Benchmark for ErCoGa (Pnma)

### Volume
| source | value | notes |
|---|---|---|
| r2SCAN+rVV10 | 17.25 Å³/atom | calculated |
| GGA-PBEsol | 16.61 Å³/atom | calculated |
| GGA-PBE | 17.26 Å³/atom | calculated |
| r²SCAN | 17.51 Å³/atom | calculated |
| experiment | 17.64 Å³/atom | diffraction |